formula	space group	system	method	average volume per atom [Å^3/atom]	expt.
AlB3As4	R3m	-	GFN1-xTB (tight binding)	15.0	-
L12 Pt3Ti	Pm-3m, cubic	-	DFT-PBEsol	14.8	volume 14.80 Å³/atom (diffraction)
double perovskite Ba2LiO6I	-	-	BEEF-vdW	14.2	-
DyCo3B2	P6/mmm	-	DFT-PBEsol	10.4	volume 11.02 Å³/atom (diffraction)
C27H22N2O	P-1, triclinic	at p = 3 GPa	PET-MAD-S 1.6+D3(BJ) (machine-learned potential)	7.7	C27H22N2O (P-1) at ambient pressure: volume 9.21 Å³/atom (110 K, diffraction)
Rh5Hf	Cmmm, orthorhombic	ε_biax = -0.5% in the (001) plane	PET-OMAD-S (machine-learned potential)	14.3	-
GaIn8Si	P1, triclinic	-	GAM	24.9	-
PtCoFe9Mn	P4mm, tetragonal	-	DFT-PBEsol	11.4	-
Lu2C2N4O	C2/c, monoclinic	-	PET-OMAD-S (machine-learned potential)	11.1	-
Hg2Cd2MgTe5	I-4m2, tetragonal	under uniaxial strain of -2% in the [001] direction	DFT (r2SCAN)	34.9	-
NiMo2	I4/mcm, tetragonal	ε_biax = +1.6% in the (001) plane	PET-OMAD-S (machine-learned potential)	14.0	-
diiron boride	I4/mcm, tetragonal	at p = 3 GPa	PET-OMat-S (machine-learned potential)	8.9	Fe2B (I4/mcm) at ambient pressure: volume 9.24 Å³/atom (diffraction)
B20 CoGe	P213	-	optPBE-vdW	12.6	-
LiCa	Pm-3m, cubic	-	rSCAN	32.3	-
V2RbCsN4	F-43m, cubic	ε_biax = -3.6% in the (001) plane	DFT-PBEsol	17.1	-
PbSi7C3Ge5	R3m, rhombohedral	-	DFT-PBEsol	17.9	-
MoPt3	Pm-3m	-1.5% biaxial strain in the (001) plane	DFT-PBEsol	14.9	-
PtSCl2	P-1, triclinic	ε_biax = -1.2% in the (100) plane	r²SCAN+rVV10	22.5	-
ScTa2Ga4	I4/mmm	-1.5% biaxial strain in the (001) plane	hybrid DFT (HSE06)	16.8	-
Zn5Pb3S8	P3m1, trigonal	-	DFT (r2SCAN)	24.2	-
Sn3SeTe2	C2/c, monoclinic	-	DFT-PBEsol	29.5	-
NaCs2SbClF5	I4mm, tetragonal	-	DFT (r2SCAN)	20.9	-
MoNbCN	P3m1, trigonal	-	PET-OMat-S (machine-learned potential)	10.9	-
Nb2Mg3O8	C2/m, monoclinic	-	hybrid DFT (HSE06)	11.8	-
Mo3TaS8	Imm2, orthorhombic	at p = 3 GPa	GFN1-xTB (tight binding)	16.3	-
GeBr2	P-3m1	-	BEEF-vdW	32.8	GeBr2 (P21/c): volume 30.49 Å³/atom (diffraction)
NbZr4CN4	R3m, rhombohedral	ε_biax = +3.6% in the (0001) plane	DFT-PBEsol	12.2	-
YLa7O12	Pm, monoclinic	at p = 3 GPa	DFT (r2SCAN)	15.1	-
AlInBaF6	P312, trigonal	-	PET-MAD-S 1.6 (machine-learned potential)	18.4	-
Sn3Ag4Se8	R-3m, rhombohedral	ε_biax = -0.8% in the (11-20) plane	MACE-MPA-0 (machine-learned potential)	25.7	-
Zn4CdS2Se3	Imm2, orthorhombic	-	hybrid DFT (HSE06)	22.9	-
CSi4	Imm2, orthorhombic	ε_biax = +3% in the (001) plane	PET-MAD-S 1.6 (machine-learned potential)	16.1	-